MgZnF4 (Cmmm), -1.5% biaxial strain in the (001) plane by revPBE → calculated E_g^dir 4.974 eV
orthorhombic Sr2HgP2 (Ibam, no. 72) by mBJ → direction-averaged hole mass m_h (harmonic mean) 0.419 m_0
rhombohedral TiRuFe2O6 (R3, no. 146) by PBE → formation enthalpy -1.6 eV/atom
Tl4Ga4SSe7 (P3m1) by vdW-DF-cx (remark: doubtful: the gap is so narrow that the bands may be crossed or inverted) → calculated E_g^dir 0.126 eV
tetragonal GaAgTe2 (P-421m, no. 113) by LAK → calculated band-gap energy 0.0 eV; vs experiment: GaAgTe2 (I-42d): band gap 1.32 eV
Pd2CuIn (P3m1), on the lattice of Ag2CuIn by PBEsol → average nearest-neighbor distance ⟨d_NN⟩ 2.673 Å, mean distance between the palladium site and the 12 closest atoms 2.822 Å
Mg2PBr (R3m) by LDA (VWN) → calculated band-gap energy 0.2 eV
Pb3HfSn2S9 (Cmmm) by PBEsol → cell volume per atom 25 Å³/atom